Calculated properties

Calculations on cubic Yb in Fm-3m with PET-OMat-S (machine-learned potential) yield an energy relative to the bcc structure of -81.69 meV/atom.
Calculations on orthorhombic FeSbO4 in Cmmm (+1.2% strain applied along the [010] axis) with r2SCAN yield a theoretical band gap of 1.51 eV.
Calculations on GaMgInO4 in R3m with SevenNet-0 (machine-learned potential) yield a lowest optical phonon at the zone centre (negative if imaginary) of 92.00 cm⁻¹.
Calculations on Fe4Se3Te in Pmm2 (-1% biaxial strain in the (001) plane) with PBEsol yield a longest distance from Fe to its first shell of neighbours of 2.592 Å and a strain normal to the (001) plane of 0.817 %.
With PBE+D3(BJ), we obtain for trigonal SnWS3Se in P3m1 a volume of 20.1 Å³ per atom.
With PBE, we obtain for orthorhombic RuFe5Pt2 in Cmmm (+1.5% [100]/[010] shear strain) a magnetic moment of 1.67 μB per atom.
In the lab, unstrained PdSe (P42/mbc) shows a volume of 19.50 Å³/atom (153 K, diffraction). With PET-OMAD-S (machine-learned potential), we obtain for tetragonal PdSe in P42/m (+3% (001) biaxial strain) a volume of 20.0 Å³ per atom.
Calculations on Ta3NbO10 in Pm (-3.6% biaxial strain in the (001) plane) with PBEsol yield a theoretical smallest direct gap of 2.674 eV.